SevenNet-0 (machine-learned potential) predicts that orthorhombic ordered Zr0.25Ti0.75O2 [Immm, #71] has an average volume per atom of 11.4 Å3/atom.
PET-MAD-S 1.6 (machine-learned potential) predicts that CoGe2 [Cmce] (-0.5% biaxial strain in the (001) plane) has an average volume per atom of 13.9 Å3/atom.
PET-OMat-S (machine-learned potential) predicts that In2Bi [Fd-3m] has an average volume per atom of 29.6 Å3/atom.
WC predicts that W6CoCu [Pm-3] has an average volume per atom of 14.7 Å3/atom.
PBE predicts that trigonal MgGeN2 [P3m1, #156] has an average volume per atom of 12.3 Å3/atom.
LDA gives SnCdGe2N4 [Cm] an average volume per atom of 13.3 Å3/atom.
PBEsol gives trigonal CoCu5 [P-3m1, #164] an average volume per atom of 11.2 Å3/atom.
PBEsol predicts that rhombohedral Cs4GaNbCl12 [R-3m, #166] has an average volume per atom of 30.3 Å3/atom.
GFN1-xTB (tight binding) predicts that orthorhombic Ti2NbVN4 [Pmmm, #47] (-3% (001) biaxial strain) has an average volume per atom of 8.0 Å3/atom.
SevenNet-l3i5 (machine-learned potential) gives AcH2 [Fm-3m] an average volume per atom of 17.2 Å3/atom.
PBEsol gives Mg3Sb2 [P-3m1] (-1% biaxial strain in the (10-10) plane) an average volume per atom of 25.5 Å3/atom. In the lab, unstrained Mg3Sb2 (P-3m1) shows a volume of 26.18 Å³/atom (diffraction).
PET-OMAD-S (machine-learned potential) predicts that trigonal ZnSiN2 [P3m1, #156] (+3.6% (0001) biaxial strain) has an average volume per atom of 11.1 Å3/atom.
MACE-MPA-0 (machine-learned potential) predicts that NiAs-type BaO [P63/mmc] (+0.5% biaxial strain in the (0001) plane) has an average volume per atom of 21.8 Å3/atom.
PBEsol predicts that hexagonal CaPt5 [P6/mmm, #191] (+2% (11-20) biaxial strain) has an average volume per atom of 18.2 Å3/atom.
Stillinger-Weber (force field) gives CdHgZn2Te4 [I-4] (+1.5% uniaxial strain along [110]) an average volume per atom of 31.2 Å3/atom.
PBEsol gives VNbC2 [R-3m] an average volume per atom of 9.9 Å3/atom.
LDA gives L12 PtNi3 an average volume per atom of 11.4 Å3/atom.
LDA predicts that rhombohedral Al2NP [R3m, #160] (-2.25% axial strain in the [0001] direction) has an average volume per atom of 14.5 Å3/atom.
PBE+D3(BJ) gives Mn2Sb2Te5 [P-3m1] (+1.5% uniaxial strain along [11-20]) an average volume per atom of 27.7 Å3/atom.
r2SCAN predicts that orthorhombic W2Mo [Fmmm, #69] (+0.75% axial strain in the [010] direction) has an average volume per atom of 15.9 Å3/atom.
PBEsol predicts that rhombohedral SrCu2Ga [R-3m, #166] (+0.5% axial strain in the [0001] direction) has an average volume per atom of 20.4 Å3/atom. Measurements on unstrained SrCu2Ga (R-3m) find a volume of 20.96 Å³/atom (diffraction).
PBEsol predicts that rutile (TiO2) has an average volume per atom of 10.4 Å3/atom. When it is measured, the volume is 10.38 Å³/atom (diffraction).
MEAM (force field) gives trigonal MnFe2Ni9 [P-3m1, #164] (+1.5% axial strain in the [11-20] direction) an average volume per atom of 11.3 Å3/atom.
PET-OMAD-S (machine-learned potential) gives BaCdSb2 [I4/mmm] an average volume per atom of 30.7 Å3/atom.
PBEsol predicts that WC-type MoN [P-6m2, #187] (-3% (10-10) biaxial strain) has an average volume per atom of 9.5 Å3/atom. As measured, unstrained MoN (P63mc) has a volume of 10.01 Å³/atom (diffraction).
r2SCAN predicts that rhombohedral IrCu6Al [R-3m, #166] (-3% (0001) biaxial strain) has an average volume per atom of 11.8 Å3/atom.
PBE predicts that CsCl-type CsBr has an average volume per atom of 42.2 Å3/atom.
SevenNet-l3i5 (machine-learned potential) gives monoclinic ordered Hf0.25Ti0.75S2 [Cm, #8] an average volume per atom of 20.7 Å3/atom.
PBEsol gives C2Ge3Si3 [Cm] an average volume per atom of 15.7 Å3/atom.
PBEsol predicts that orthorhombic ordered In0.75Ga0.25P0.75Sb0.25 [Pmm2, #25] has an average volume per atom of 25.9 Å3/atom.
LDA predicts that orthorhombic CuFeSeTe [Pmm2, #25] has an average volume per atom of 20.4 Å3/atom.
SevenNet-0 (machine-learned potential) predicts that cubic double perovskite Sr2CrReO6 (-1.2% (111) biaxial strain) has an average volume per atom of 12.3 Å3/atom.